Calculated properties

Task: estimate the DFT-PBEsol result for SnCoF6 (No. 148).
Answer: bulk modulus B0 24 GPa

Q: What does DFT-PBEsol give for Hf2Ir2Co2InGa (P-4m2) (+2% biaxial strain in the (001) plane)?
A: The atomic volume is 15.6 Å³/atom.

Task: estimate the HISS result for ZnCo2Gd3 (No. 123).
Answer: net magnetization 4.03 μB per atom

Q: What does hybrid DFT (HSE06) give for ZrRb2ClBr5 (No. 107)?
A: The length of lattice vector a is 7.692 angstrom, the unit-cell parameter c is 10.72 angstrom, the ρ is 3.649 g cm⁻³ and the avg. NN distance rNN is 2.852 angstrom.

Task: estimate the DFT-PBEsol result for AlTi2C (Cmmm).
Answer: atomic volume 13.8 Å³/atom

Task: estimate the DFT (r2SCAN) result for MnZn3Te2Se2 (Cmm2) (remark: not the ground state).
Answer: speed of sound (shear waves, polycrystal) 1.994 km/s and Debye temperature ΘD from the average sound velocity 221.7 K

Task: estimate the HLE17 result for wolframite-type InVO4 (P2/c) (+1% biaxial strain in the (100) plane) (remark: doubtful).
Answer: me* 3.00 m0

Task: estimate the evGW0@r2SCAN result for AlGeTe3 (No. 162).
Answer: computed band gap 1.72 eV

Task: estimate the HSE06+D3 result for C4H11NO2Se (No. 31).
Answer: atomic volume 9.0 Å³/atom

Q: What does DFT (LDA) give for ordered NbMoSe0.5Te3.5 (No. 156)?
A: The computed band gap is 0.00 eV.

Q: What does SCAN+rVV10 give for Zn2LiSbSe4 (No. 121)?
A: The E_f is -0.61 eV/atom.

Task: estimate the DFT (r2SCAN) result for Zn5MgSe2Te4 (No. 156) (uniaxial strain ∥ [1-100]: +2.25%, transverse dimensions constant).
Answer: strain energy 3.234 meV per atom and σ (uniaxial, tension positive) 1.738 GPa

Task: estimate the LAK result for Zn4CdMgO6 (No. 143).
Answer: computed band gap 1.57 eV

Q: What does PET-OMat-S (machine-learned potential) give for GaCoRuV (No. 99)?
A: The atomic volume is 12.9 Å³/atom.

Q: What does DFT (r2SCAN) give for ordered Ba0.5Sr0.5InAlTe4 (No. 89)?
A: The atomic volume is 37.0 Å³/atom.

Q: What does DFT (LDA) give for hexagonal diamond Si (No. 194)?
A: The atomic volume is 19.7 Å³/atom.
Measurements on Si (Fd-3m) find a volume of 20.02 Å³/atom (300 K, diffraction).